{"formula": "In2Al2BAs2P3", "sg": "Cm", "xc": "DFT (PBEsol)", "energy of mixing from In2Al2BP5 and In2Al2BAs5 in the Cm structure [meV/atom]": -13.80}
{"formula": "UAuSn", "sg": "P63/mmc", "case": "(11-20) surface, 5.0 Å film", "xc": "PET-OMat-S (machine-learned potential)", "surface energy [J/m2]": 0.78}
{"formula": "Li2Cu2TiS4", "sg": "I-42m", "case": "neutral missing Cu atom (v(Cu)), 36-atom cell", "xc": "DFT (PBEsol)", "calculated widest gap near the Fermi level [eV]": 1.621, "calculated gap between filled and empty levels [eV]": 0.000}
{"formula": "MnFeGa2", "sg": "P4/mmm", "case": "neutral Ga antisite on the Mn site (Ga(Mn)), 32-atom cell", "xc": "SOGGA", "density of states within about 0.4 eV of the Fermi level [states/eV per atom]": 0.732, "spin polarisation near the Fermi level [%]": -41.37, "net spin moment of the cell [μB]": 33.1, "largest spin moment on one atom [μB]": 2.963}
{"formula": "Ti2MnFe", "sg": "Fm-3m", "case": "(110) surface, 4.1 Å film", "xc": "rev-vdW-DF2+SOC", "remark": "doubtful: it includes the strain energy of another functional's geometry", "surface energy [J/m2]": 2.68}
{"formula": "MgCu2SiS2TeSe", "sg": "Cm", "xc": "HSE12", "volume [Å³/atom]": 21.6}
{"formula": "Hf2InN", "sg": "R-3m", "xc": "r2SCAN meta-GGA", "density of states within about 0.4 eV of the Fermi level [states/eV per atom]": 0.365}
{"formula": "Co2GaGe2", "sg": "P-3m1", "xc": "DFT (PBEsol)", "bulk modulus [GPa]": 155}
{"formula": "LaCu2BiO2Se2", "sg": "P4mm", "case": "Sb replacing Bi (Sb(Bi)), 1 in 4", "xc": "r2SCAN meta-GGA", "substitution energy [eV]": 0.26}
{"formula": "InTaO3", "sg": "C2/m", "case": "(010) slab, 8.3 Å film", "xc": "HISS", "electron affinity [eV]": 2.64}
{"formula": "MnNiCu2", "sg": "I4/mmm", "case": "(100) slab, 3.5 Å film", "xc": "HSE12s", "calculated band gap [eV]": 0.00}
{"formula": "Ta2V3Mo", "sg": "R-3m", "xc": "HSE06 hybrid DFT", "calculated band gap [eV]": 0.00}
{"formula": "Mg2Sn5", "sg": "P4/mbm", "case": "(101) slab, 7.7 Å film", "xc": "HSE06 hybrid DFT", "density of states within about 0.2 eV of the Fermi level [states/eV per atom]": 0.368}
{"formula": "LaPtInGa2", "sg": "P4/nmm", "case": "(100) slab, 6.6 Å film", "xc": "HSE06 hybrid DFT", "work function [eV]": 4.00}
{"formula": "MgCd3SeTe3", "sg": "P3m1", "case": "(11-20) surface, 9.0 Å film", "xc": "r2SCAN meta-GGA", "surface energy [J/m2]": 0.26}
{"formula": "MnGaGe", "sg": "P4/nmm", "case": "Pb substituting for Ge, 12.5% Pb", "xc": "r2SCAN meta-GGA", "density of states within about 0.4 eV of the Fermi level [states/eV per atom]": 0.437, "spin polarisation near the Fermi level [%]": -27.40, "net spin moment of the cell [μB]": 26.68, "largest spin moment on one atom [μB]": 3.571}
{"formula": "Hf2Sn", "sg": "I4/mcm", "xc": "r2SCAN meta-GGA", "remark": "doubtful", "density of states within about 0.2 eV of the Fermi level [states/eV per atom]": 0.309}
{"formula": "WTiMo2Se8", "sg": "Imm2", "case": "neutral Mo antisite on the Se site (Mo(Se)) (site 4 of 4), 24-atom cell", "xc": "r2SCAN+rVV10", "density of states within about 0.4 eV of the Fermi level [states/eV per atom]": 0.160}
{"formula": "V2RhPt3", "sg": "Pmm2", "case": "(110) surface, 6.6 Å film", "xc": "HISS", "calculated band gap [eV]": 0.00}
{"formula": "Li3TaO4", "sg": "P2/c", "case": "Zn replacing Li (Zn(Li)) (site 3 of 3), 1 in 12", "xc": "DFT (PBEsol)", "largest spin moment on one atom [μB]": 0.191}
{"formula": "SmNi2Si2", "sg": "I4/mmm", "xc": "DFT (PBEsol)", "lattice constant a [Å]": 3.966, "lattice constant c [Å]": 9.600, "density [g/cm³]": 7.125, "mean distance to the nearest neighbour [Å]": 2.448, "shortest distance between two atoms [Å]": 2.293, "measured": "a = 3.997, c = 9.577 Å (diffraction)"}
{"formula": "Al6As5Sb", "sg": "Pmm2", "case": "neutral As-on-Sb antisite, 48-atom cell", "xc": "HSE06 hybrid DFT", "calculated widest gap near the Fermi level [eV]": 1.680, "calculated gap between filled and empty levels [eV]": 1.680}
{"formula": "InGa5Te4S2", "sg": "Cm", "case": "isolated sheet, 1 layer", "xc": "PBEsol+D3(BJ)", "remark": "doubtful", "electron affinity [eV]": 3.69}
{"formula": "Hg6ZnCd5Se4Te8", "sg": "Fmm2", "xc": "DFT (PBEsol)", "energy of formation [eV/atom]": -0.30}
{"formula": "HfTiIr4Zn2", "sg": "P4/mmm", "case": "Mn replacing Ti (Mn(Ti)), 1 in 4", "xc": "DFT (PBEsol)", "remark": "doubtful: the average over energy may be far from the value at the Fermi level itself, and can even change the other way", "density of states within about 0.4 eV of the Fermi level [states/eV per atom]": 0.200}
{"formula": "PbAt2", "sg": "R-3m", "case": "isolated sheet, 2 layers", "xc": "LAK", "hole mass (harmonic mean over directions) [m_e]": 1.035}
{"formula": "FeCoPtNi", "sg": "I-4m2", "case": "neutral Ni antisite on the Pt site (Ni(Pt)), 32-atom cell, from the pure elements", "xc": "DFT (PBEsol)", "defect formation energy [eV]": 0.45}
{"formula": "Ba3InSe4Br", "sg": "Fmmm", "case": "Cl replacing Se (Cl(Se)), 1 in 16", "xc": "r2SCAN meta-GGA", "net spin moment of the cell [μB]": 1, "largest spin moment on one atom [μB]": 0.239}
{"formula": "ErCuAl", "sg": "P-62m", "xc": "TASK", "net moment [μB/atom]": 1.05, "measured": "saturation moment per atom = 2.42 μB (Fe2P type, printed per rare-earth atom)"}
{"formula": "IrIn2", "sg": "Fm-3m", "case": "(110) slab, 6.7 Å film", "xc": "DFT (PBEsol)", "surface energy [J/m2]": 1.13}
{"formula": "GaB3N3P", "sg": "P3m1", "case": "(11-20) slab, 5.8 Å film", "xc": "r2SCAN meta-GGA", "surface energy [J/m2]": -0.84}
{"formula": "Si4PN3", "sg": "C2/m", "xc": "r2SCAN meta-GGA", "energy of formation [eV/atom]": -0.51}